Calculated properties

As measured, unstrained Sb2O3 (Pccn) has a band gap of 3.32 eV (powder, UV-Vis diffuse reflectance). Within DD-RSH-CAM, Sb₂O₃ (P2₁/c) (-1.2% biaxial strain in the (010) plane) is found to have a calculated minimum vertical band gap of 4.070 eV.